{"formula": "K2Cd3Bi4", "sg": "Cmce", "xc": "r2SCAN+rVV10", "volume per atom [Å³ per atom]": 30.6}
{"formula": "CrSbO3", "sg": "No. 161", "xc": "r2SCAN+rVV10", "volume per atom [Å³ per atom]": 12.2}
{"formula": "Ca3Lu2Hf3O12", "sg": "P1", "xc": "r2SCAN", "volume per atom [Å³ per atom]": 12.8}
{"formula": "Be3B14", "sg": "No. 160", "xc": "r2SCAN", "volume per atom [Å³ per atom]": 7.1}
{"formula": "Cs3Bi2Br9 perovskite", "xc": "PBE", "volume per atom [Å³ per atom]": 42.2, "expt.": "volume 38.79 Å³/atom (diffraction)"}
{"formula": "CsK2Cd3As3", "sg": "No. 193", "xc": "r2SCAN+rVV10", "volume per atom [Å³ per atom]": 31.1}
{"formula": "Na3SrNbO5", "sg": "C2/m", "xc": "r2SCAN+rVV10", "volume per atom [Å³ per atom]": 14.0}
{"formula": "Ba2Mn2ZnAs2O2", "sg": "No. 139", "xc": "r2SCAN", "volume per atom [Å³ per atom]": 19.5}
{"formula": "KB2F7", "sg": "P21212", "xc": "PBE", "volume per atom [Å³ per atom]": 20.1}
{"formula": "LiMgMn2Te4", "sg": "I-4", "xc": "r2SCANh", "volume per atom [Å³ per atom]": 31.8}
{"formula": "UFeSi", "sg": "Pnma", "xc": "r2SCAN", "volume per atom [Å³ per atom]": 16.6, "expt.": "volume 16.23 Å³/atom (diffraction)"}
{"formula": "LiYSi", "sg": "P-62m", "case": "no spin", "xc": "r2SCAN", "volume per atom [Å³ per atom]": 20.2}
{"formula": "RbNaCdO2", "sg": "No. 119", "xc": "r2SCAN", "volume per atom [Å³ per atom]": 18.6}
{"formula": "Cs2BaS2", "sg": "No. 72", "xc": "r2SCAN+rVV10", "volume per atom [Å³ per atom]": 42.8}
{"formula": "Na5La3O7", "sg": "I-4m2", "xc": "r2SCAN+rVV10", "volume per atom [Å³ per atom]": 16.1}
{"formula": "La3Cr2Ta2O12", "sg": "No. 1", "xc": "PBE", "volume per atom [Å³ per atom]": 12.9}
{"formula": "CaRe2O6", "sg": "Pmc21", "xc": "r2SCAN", "volume per atom [Å³ per atom]": 12.0}
{"formula": "CsCr3As3", "sg": "P21/m", "case": "no spin", "xc": "r2SCAN", "volume per atom [Å³ per atom]": 23.9}
{"formula": "MoNi6Rh2", "sg": "No. 162", "xc": "PBE", "volume per atom [Å³ per atom]": 12.3}
{"formula": "PaZrN2", "sg": "No. 62", "xc": "r2SCAN", "volume per atom [Å³ per atom]": 13.8}
{"formula": "Ba2Mn2GeSb3", "sg": "Imm2", "xc": "r2SCAN", "volume per atom [Å³ per atom]": 30.5}
{"formula": "Li2PtH2", "sg": "No. 139", "xc": "r2SCAN", "volume per atom [Å³ per atom]": 9.9}
{"formula": "TaVNi2Sn2", "sg": "No. 194", "xc": "r2SCAN", "volume per atom [Å³ per atom]": 15.6}
{"formula": "NaLi2NbO4", "sg": "No. 11", "xc": "r2SCAN", "volume per atom [Å³ per atom]": 12.8}
{"formula": "GdYbON", "sg": "No. 160", "xc": "r2SCAN", "volume per atom [Å³ per atom]": 14.4}
{"formula": "Y2NiGe2", "sg": "No. 12", "xc": "r2SCAN", "volume per atom [Å³ per atom]": 19.7}
{"formula": "Sr3SiO5", "sg": "No. 140", "xc": "PBE", "volume per atom [Å³ per atom]": 14.6, "expt.": "Sr3SiO5 (P4/ncc): volume 14.32 Å³/atom (diffraction)"}
{"formula": "CsAlTiS4", "sg": "No. 82", "xc": "r2SCANh", "volume per atom [Å³ per atom]": 29.8}
{"formula": "EuGa2", "sg": "No. 74", "xc": "PBE", "volume per atom [Å³ per atom]": 22.3, "expt.": "volume 22.55 Å³/atom (293 K, diffraction)"}
{"formula": "WNCl2", "sg": "No. 44", "xc": "r2SCAN+U+rVV10", "volume per atom [Å³ per atom]": 20.1}
{"formula": "Pd5TlAl2", "sg": "No. 123", "xc": "r2SCAN", "volume per atom [Å³ per atom]": 15.4}
{"formula": "RbNaCdSe2", "sg": "No. 62", "xc": "r2SCAN+rVV10", "volume per atom [Å³ per atom]": 29.1}